Calculated properties

HfZr2Ru3 (space group P4/mmm) (-4.5% uniaxial strain along [001]) was studied in MACE-MPA-0 (machine-learned potential) (remark: without LO-TO splitting), where its maximum zone-center phonon frequency (no LO-TO splitting) equals 258 cm-1.

Within PET-OMAD-S (machine-learned potential), Y3PdHg2 (space group P-3m1) (remark: without LO-TO splitting) is found to have a maximum zone-center phonon frequency (no LO-TO splitting) of 150 cm-1.

In experiments on unstrained SiS2 (bulk chain structure of edge-sharing tetrahedra, Ibam), the highest zone-centre phonon is 630 cm⁻¹ (Raman). Within DFT (LDA), CdI2-type SiS2 (space group P-3m1) (+3% biaxial strain in the (0001) plane, other dimensions held) (remark: without LO-TO splitting) is found to have a maximum zone-center phonon frequency (no LO-TO splitting) of 540 cm-1.

RhIn2 (space group Cmc21) was studied in DFT (PBEsol) (remark: without LO-TO splitting), where its maximum zone-center phonon frequency (no LO-TO splitting) equals 228 cm-1.

TaNb2N (space group Cmmm) (in the unit cell of TaCr2N) was studied in DFT (r2SCAN) (remark: without LO-TO splitting), where its maximum zone-center phonon frequency (no LO-TO splitting) equals 829 cm-1.

GaB3Sb2As2 (space group Cm) (+2% uniaxial strain along [010]) was studied in PET-OMAD-S (machine-learned potential) (remark: without LO-TO splitting), where its maximum zone-center phonon frequency (no LO-TO splitting) equals 626 cm-1.

Within rVV10, InGa5Te3Se3 (space group Cm) ([010] axis strained uniaxially by -2%) (remark: without LO-TO splitting) is found to have a maximum zone-center phonon frequency (no LO-TO splitting) of 270 cm-1.

Within hybrid DFT (HSE06), BaCuPF (space group P4/nmm) (in the unit cell of BaMnPF) (remark: without LO-TO splitting) is found to have a maximum zone-center phonon frequency (no LO-TO splitting) of 252 cm-1.